Simulation summary

Task: estimate the GGA-PBEsol result for Ag2CdGeSe4 (space group I-4).
Answer: average volume per atom 25.7 Å³/atom

Task: estimate the r²SCAN result for BaCa2Br6 (space group P-31m, no. 162) (-1.2% uniaxial strain along [0001]).
Answer: calculated band-gap energy 5.41 eV

Q: What does r2SCAN+D3(BJ) give for C2HgN2S2 (space group P21/c, no. 14) (on the lattice of C2HgN2Se2)?
A: The lowest zone-centre optic mode frequency (negative when imaginary) is 19.58 cm⁻¹.

Q: What does HSEsol give for NiGaO3 (space group P63/mmc) (-1% biaxial strain in the (11-20) plane)?
A: The largest local spin magnetic moment μ_spin is 0.939 μ_B, the E_strain is -37.96 meV per atom and the mean in-plane normal stress in the tension-positive convention is 2.043 GPa.

Task: estimate the GGA-PBEsol result for α-SnS (space group Pnma) (-2.4% biaxial strain in the (010) plane) (remark: doubtful: it relaxed to a cell whose proportions differ from the given one's by over 8%).
Answer: average volume per atom 22.6 Å³/atom
In the lab, unstrained SnS (Pnma) shows a volume of 24.54 Å³/atom (diffraction).

Task: estimate the r²SCAN result for Li5Cu (space group P4/mmm, no. 123).
Answer: density of electronic states g(E) within roughly 0.2 eV on either side of the Fermi level 0.398 states/eV per atom

Q: What does PET-OMat-S (machine-learned potential) give for BaCa3Pd (space group Pm-3m, no. 221) (remark: without LO-TO splitting)?
A: The highest phonon wavenumber at q = 0 (without LO–TO splitting) is 190 cm⁻¹.

Task: estimate the WC result for CdHg2ZnTe4 (space group R3m, no. 160).
Answer: average volume per atom 33.2 Å³/atom